GdH9C6O9 (P21): calculated and measured properties

Volume: calculated: r2SCAN+rVV10 9.41 Å³/atom; r²SCAN 9.8 Å³/atom | lab: 9.77 Å³/atom (150 K, diffraction)